DFT results

SnGe5C2 (Cmm2) (4 GPa) was studied in GGA-PBEsol (remark: doubtful: the cell's symmetry or starting geometry may have kept it from a lower structure), where its density of electronic states g(E) within roughly 0.2 eV on either side of the Fermi level equals 0.217 states/eV per atom.

Within DFT-LDA, Zr3PdZn2 (P4mm) is found to have a density of electronic states g(E) within roughly 0.2 eV on either side of the Fermi level of 0.731 states/eV per atom.

hexagonal Fe3Sn was studied in GGA-PBEsol, where its density of electronic states g(E) within roughly 0.2 eV on either side of the Fermi level equals 0.643 states/eV per atom, its electron spin polarization in an energy window around E_F equals -8.09 % and its maximum spin magnetic moment on a single atom equals 2.240 μ_B. In experiments on Fe3Sn (P63/mmc), the ordered moment is 2.27 μB (single crystal, for Fe, 2 K, SQUID saturation magnetisation per Fe).

CuCoP (F-43m) was studied in GGA-PBEsol, where its density of electronic states g(E) within roughly 0.2 eV on either side of the Fermi level equals 0.789 states/eV per atom, its avg. Fermi velocity v_F equals 4.558 10⁵ m/s, its G_VRH equals 61.04 GPa, its modulus of elasticity (Hill average) equals 165.4 GPa, its elastic modulus C11 equals 254.6 GPa and its elastic modulus C12 equals 157.4 GPa.

Nb2VRh (P4/mmm) ((001) in-plane biaxial strain of +4.5%) was studied in DFT-LDA, where its density of electronic states g(E) within roughly 0.2 eV on either side of the Fermi level equals 0.995 states/eV per atom and its avg. Fermi velocity v_F equals 2.957 10⁵ m/s.

Within GGA-PBEsol, Sr2Ru4Si2AsP (Amm2) (-2% uniaxial strain along [010]) is found to have a density of electronic states g(E) within roughly 0.2 eV on either side of the Fermi level of 0.473 states/eV per atom, an energy relative to the unstrained structure of 5.774 meV/atom and a σ (uniaxial, tension positive) of -5.206 GPa.

Within WC, Rh5Pt (Cmmm) is found to have a density of electronic states g(E) within roughly 0.2 eV on either side of the Fermi level of 1.458 states/eV per atom.

RuIr3 (Cmmm) was studied in DFT-LDA, where its density of electronic states g(E) within roughly 0.2 eV on either side of the Fermi level equals 0.853 states/eV per atom and its avg. Fermi velocity v_F equals 7.027 10⁵ m/s.

HfCr2SiC4 (P3m1) was studied in AM05 (remark: doubtful: the average over energy may be far from the value at the Fermi level itself, and can even change the other way), where its density of electronic states g(E) within roughly 0.2 eV on either side of the Fermi level equals 0.503 states/eV per atom.

Within r2SCAN meta-GGA, 1T-TiSe2 (P-3m1) (+4.5% shear strain between [1-100] and [0001]) is found to have a density of electronic states g(E) within roughly 0.2 eV on either side of the Fermi level of 0.234 states/eV per atom and an avg. Fermi velocity v_F of 3.275 10⁵ m/s.

VNiSi (Imma) was studied in DFT-LDA, where its density of electronic states g(E) within roughly 0.2 eV on either side of the Fermi level equals 0.813 states/eV per atom.

TiPtS2Se2 (P-3m1) (4.5 GPa) was studied in r2SCAN+D3(BJ), where its density of electronic states g(E) within roughly 0.2 eV on either side of the Fermi level equals 0.195 states/eV per atom.

β-Sn was studied in r2SCAN meta-GGA, where its density of electronic states g(E) within roughly 0.2 eV on either side of the Fermi level equals 0.444 states/eV per atom, its avg. Fermi velocity v_F equals 13.21 10⁵ m/s, its direction-averaged ω_p equals 8.986 eV, its ab-plane unscreened plasma frequency equals 9.226 eV, its unscreened plasma frequency along c equals 8.487 eV and its orientation-averaged ρλ product equals 8.853 10⁻¹⁶ Ω m².

VCrB2 (Amm2) was studied in r2SCAN meta-GGA, where its density of electronic states g(E) within roughly 0.2 eV on either side of the Fermi level equals 0.520 states/eV per atom and its avg. Fermi velocity v_F equals 3.662 10⁵ m/s.

Within r2SCAN meta-GGA, Cu5Al (F-43m) (keeping the Cu5Sn lattice) is found to have a density of electronic states g(E) within roughly 0.2 eV on either side of the Fermi level of 0.429 states/eV per atom, a direction-averaged ω_p of 7.613 eV and an orientation-averaged ρλ product of 7.926 10⁻¹⁶ Ω m².

Ti2S2SeTe (P3m1) was studied in vdW-DF3-opt1, where its density of electronic states g(E) within roughly 0.2 eV on either side of the Fermi level equals 0.396 states/eV per atom.

Within WC, InGaPSb (R3m) (keeping the InGaAsSb lattice) is found to have a density of electronic states g(E) within roughly 0.2 eV on either side of the Fermi level of 0.143 states/eV per atom.

ZrRhNiGa (F-43m) was studied in GGA-PBEsol, where its density of electronic states g(E) within roughly 0.2 eV on either side of the Fermi level equals 0.754 states/eV per atom, its avg. Fermi velocity v_F equals 3.480 10⁵ m/s, its G_VRH equals 20.89 GPa, its modulus of elasticity (Hill average) equals 60.37 GPa, its elastic modulus C11 equals 189.6 GPa and its elastic modulus C12 equals 179.4 GPa.

Within optB88-vdW, Ta3Pd (Pm-3n) is found to have a density of electronic states g(E) within roughly 0.2 eV on either side of the Fermi level of 1.093 states/eV per atom.

Ta8Pd (I4/mmm) (3 GPa) was studied in DFT-LDA, where its density of electronic states g(E) within roughly 0.2 eV on either side of the Fermi level equals 0.771 states/eV per atom.

Within LDA (VWN), RuTiAl (I4mm) is found to have a density of electronic states g(E) within roughly 0.2 eV on either side of the Fermi level of 1.397 states/eV per atom, an avg. Fermi velocity v_F of 1.600 10⁵ m/s and a maximum spin magnetic moment on a single atom of 0.003 μ_B.

Within r2SCAN+SOC, Rh3Sn (I4/mmm) (-1% biaxial strain in the (100) plane) is found to have a density of electronic states g(E) within roughly 0.2 eV on either side of the Fermi level of 1.264 states/eV per atom and an avg. Fermi velocity v_F of 2.020 10⁵ m/s.

Ni2B (I4/mcm) (3 GPa) was studied in HSE06 hybrid DFT, where its density of electronic states g(E) within roughly 0.2 eV on either side of the Fermi level equals 0.371 states/eV per atom.

La3GaO (Pm-3m) was studied in mBEEF, where its density of electronic states g(E) within roughly 0.2 eV on either side of the Fermi level equals 0.626 states/eV per atom.

Mo4ZnSiC2 (P-6m2) (keeping the Mo4ZnGaC2 lattice) was studied in GGA-PBEsol (remark: doubtful: the average over energy may be far from the value at the Fermi level itself, and can even change the other way), where its density of electronic states g(E) within roughly 0.2 eV on either side of the Fermi level equals 0.487 states/eV per atom.

MgHfZnGa (Pmmm) ((010) in-plane biaxial strain of +0.75%) was studied in HSE06 hybrid DFT, where its density of electronic states g(E) within roughly 0.2 eV on either side of the Fermi level equals 0.261 states/eV per atom, its avg. Fermi velocity v_F equals 7.508 10⁵ m/s, its energy relative to the unstrained structure equals 1.099 meV/atom and its average of the two in-plane principal stresses (tension taken as positive) equals 1.320 GPa.

Within WC, ScIrAg6 (Fm-3m) (remark: doubtful) is found to have a density of electronic states g(E) within roughly 0.2 eV on either side of the Fermi level of 0.533 states/eV per atom.

VPd (Pmma) was studied in GGA-PBEsol, where its density of electronic states g(E) within roughly 0.2 eV on either side of the Fermi level equals 1.220 states/eV per atom and its avg. Fermi velocity v_F equals 2.742 10⁵ m/s.

PtNiCuAl3 (P4mm) was studied in r2SCAN-L, where its density of electronic states g(E) within roughly 0.2 eV on either side of the Fermi level equals 0.309 states/eV per atom.

Within r2SCAN+SOC, famatinite Cu3SbS4 ((100) in-plane biaxial strain of +0.8%) is found to have a density of electronic states g(E) within roughly 0.2 eV on either side of the Fermi level of 0.154 states/eV per atom, an energy relative to the unstrained structure of 0.617 meV/atom and an average of the two in-plane principal stresses (tension taken as positive) of 0.673 GPa.

Within DFT-LDA, Sr2MnO2Cl2 (I4/mmm) (-0.8% uniaxial strain along [001]) is found to have a density of electronic states g(E) within roughly 0.2 eV on either side of the Fermi level of 0.338 states/eV per atom, an electron spin polarization in an energy window around E_F of -73.61 % and a maximum spin magnetic moment on a single atom of 3.846 μ_B.

CaInAlGe2 (P3m1) was studied in HSE06 hybrid DFT, where its density of electronic states g(E) within roughly 0.2 eV on either side of the Fermi level equals 0.071 states/eV per atom.